Computed values

| crystal | symmetry | method | remark | energy of formation [eV per atom] | measured |
|---|---|---|---|---|---|
| Sr₂AsBr | No. 166 | WC | - | -1.8 | - |
| LiMg₇ | No. 187 | PBE | - | 0.0 | - |
| B2 MgSc | - | PBEsol | - | 0.0 | - |
| WSiC₂ | No. 115 | r²SCAN | - | 0.4 | - |
| ScCdGe | No. 186 | PBE | doubtful: it includes the strain energy of another functional's geometry | -0.3 | - |
| Ag2InAu | P4/mmm | PBEsol | - | -0.1 | - |
| In2AlPSb2 | I-4m2 | PET-OMAD-S (machine-learned potential) | - | -0.1 | - |
| PbCdSe₂ | No. 166 | PET-OMAD-S (machine-learned potential) | - | -0.5 | - |
| antiperovskite Ca3NBi | Pm-3m | vdW-DF-cx | - | -1.3 | - |
| RbO₂ | No. 139 | PBEsol | - | -0.8 | RbO2 (tetragonal CaC2 type, I4/mmm): formation enthalpy -285 kJ/mol (298 K) |
| A15 Ta₃Sn | - | PBEsol | - | -0.1 | - |
| Hf₂VN₃ | No. 164 | PBEsol | doubtful | -1.7 | - |
| AlB2-type YB2 | P6/mmm | PET-MAD-S 1.6 (machine-learned potential) | - | -0.7 | - |
| w-BN | No. 186 | SevenNet-0 (machine-learned potential) | - | -1.2 | formation enthalpy -263.2 kJ/mol (powder, 298.15 K, fluorine bomb calorimetry) |
| spinel-type Li₂MoO₄ | - | r²SCAN | doubtful: it includes the strain energy of another functional's geometry | -2.3 | Li2MoO4 (R-3): formation enthalpy -1520 kJ/mol (298.15 K, National Bureau of Standards evaluation of thermochemical measurements) |
| SrSn₂Si₂ | No. 164 | PBEsol | - | -0.2 | - |